DFT results

| compound | space group | case | method | remark | result | observed |
|---|---|---|---|---|---|---|
| Cd2SnO4 | Pbam | +2.25% uniaxial strain along [001], other dimensions held | DD-RSH-CAM | - | calculated lowest direct band-gap energy E_dir 3.006 eV | - |
| B3P2Sb | P3m1 | - | sX-LDA | - | calculated lowest direct band-gap energy E_dir 1.886 eV | - |
| TiRaO3 | Pm-3m | lattice fixed to that of RaHfO3 | r2SCAN meta-GGA | - | calculated lowest direct band-gap energy E_dir 1.886 eV | - |
| TaPtGa | F-43m | -2% uniaxial strain along [110] | DFT (PBEsol) | - | calculated lowest direct band-gap energy E_dir 0.767 eV | - |
| RbPt2Se3 | R-3m | on the lattice of CsPt2Se3 | EV93 | - | calculated lowest direct band-gap energy E_dir 1.282 eV | - |
| Zn2Cd3S4Te | R3m | - | r2SCAN meta-GGA | - | calculated lowest direct band-gap energy E_dir 0.721 eV | - |
| alpha-Ga2O3 | R-3c | +2% biaxial strain in the (10-10) plane | MS1 | - | calculated lowest direct band-gap energy E_dir 3.008 eV | unstrained Ga2O3 (α (corundum), R-3c): smallest direct gap = 5.3 eV |
| SnHgS2 | P3m1 | - | HSE06 hybrid DFT | doubtful: it relaxed to a cell whose proportions differ from the given one's by over 8% | calculated lowest direct band-gap energy E_dir 1.238 eV; hole effective mass (harmonic mean over directions) 0.550 m0 | - |
| SnPb2MgSe4 | C2/m | P = 1 GPa | GLLB-SC | - | calculated lowest direct band-gap energy E_dir 1.028 eV | - |
| PtHf2Se3Te3 | Cm | - | r2SCAN+D3(BJ) | - | calculated lowest direct band-gap energy E_dir 0.594 eV | - |
| Cd2MgS3 | I-4m2 | +1% uniaxial deformation along [001] | HSE06 hybrid DFT | - | calculated lowest direct band-gap energy E_dir 2.751 eV | - |
| WSc6O12 | R-3 | +3.6% shear, axes [1-100] and [0001] | TPSSh | - | calculated lowest direct band-gap energy E_dir 4.371 eV | - |
| BaTiN2 | P4/nmm | - | HISS | - | calculated lowest direct band-gap energy E_dir 2.677 eV; hole effective mass (harmonic mean over directions) 0.835 m0 | - |
| MgCd3S3Se | P3m1 | at 2 GPa | HSE06 hybrid DFT | - | calculated lowest direct band-gap energy E_dir 2.075 eV | - |
| cesium hexafluoroaurate(V) | R-3m | - | HSE06 hybrid DFT | - | calculated lowest direct band-gap energy E_dir 4.753 eV | - |
| SnCdNa2S4 | I-4 | - | r2SCAN+D3(BJ) | - | calculated lowest direct band-gap energy E_dir 2.451 eV | - |
| β-trisilicon tetranitride | - | - | r2SCAN+D3(BJ) | - | calculated lowest direct band-gap energy E_dir 5.204 eV | Si3N4 (γ, spinel, Fd-3m): band gap = 5.05 eV |
| RhRbSe2 | R-3m | lattice fixed to that of CsRhSe2 | r2SCAN meta-GGA | - | calculated lowest direct band-gap energy E_dir 1.198 eV | - |
| gold(III) phosphate | I-4 | lattice fixed to that of AuAsO4 | r2SCANh | - | calculated lowest direct band-gap energy E_dir 2.825 eV | - |
| Cd2BeTe3 | P3m1 | - | M06-SX | - | calculated lowest direct band-gap energy E_dir 2.004 eV | - |
| PbZrF6 | Fm-3m | - | HSE06 hybrid DFT | - | calculated lowest direct band-gap energy E_dir 6.998 eV | - |
| Mg2SeTe | I-42d | under biaxial strain of +0.75% in the (100) plane | GLLB-SC | - | calculated lowest direct band-gap energy E_dir 4.473 eV | - |
| AgLi3Ba4P4 | Imm2 | - | HSE06 hybrid DFT | - | calculated lowest direct band-gap energy E_dir 1.562 eV | - |
| AgMgRbTe2 | I-4m2 | - | r2SCAN0 | - | calculated lowest direct band-gap energy E_dir 3.347 eV | - |
| Ga5Sb3Se3 | Pmm2 | - | HSE06 hybrid DFT | - | calculated lowest direct band-gap energy E_dir 0.794 eV | - |
| Al2GaInSb4 | P-4m2 | - | DD-PBE0 | - | calculated lowest direct band-gap energy E_dir 0.722 eV | - |
| Ga4InSb5 | I-4m2 | - | HISS | - | calculated lowest direct band-gap energy E_dir 0.994 eV; hole effective mass (harmonic mean over directions) 0.110 m0 | - |
| aluminium nitride | Fm-3m | - | PBEsol+D3(BJ) | - | calculated lowest direct band-gap energy E_dir 5.709 eV | AlN (F-43m): smallest direct gap = 5.93 eV (film, spectroscopic ellipsometry) |
| ZrHfMg2N4 | P2/m | under biaxial strain of +2.4% in the (010) plane | AM05 | - | calculated lowest direct band-gap energy E_dir 0.960 eV | - |
| Ag2LiSbS4 | I-4 | - | HSE06 hybrid DFT | - | calculated lowest direct band-gap energy E_dir 2.018 eV | - |
| Te2O2I7Br | P1 | on the lattice of W2O2I7Br | HSE06 hybrid DFT | - | calculated lowest direct band-gap energy E_dir 0.852 eV | - |
| TaAsO5 | P4/nmm | - | HSE06 hybrid DFT | - | calculated lowest direct band-gap energy E_dir 6.080 eV | - |